Experiment gives NiAl (Pm-3m) a volume of 11.96 Å³/atom (diffraction). MEAM (force field) predicts that B2 nickel monoaluminide [Pm3̄m] has a volume of 11.9 Å³ per atom. MACE-MPA-0+D3(BJ) (machine-learned potential) gives a sheet of MoS2 (+4% biaxial strain in its plane) an energy relative to the unstrained cell of 53.42 meV/atom and a mean in-plane stress, positive in tension of 6.522 N/m.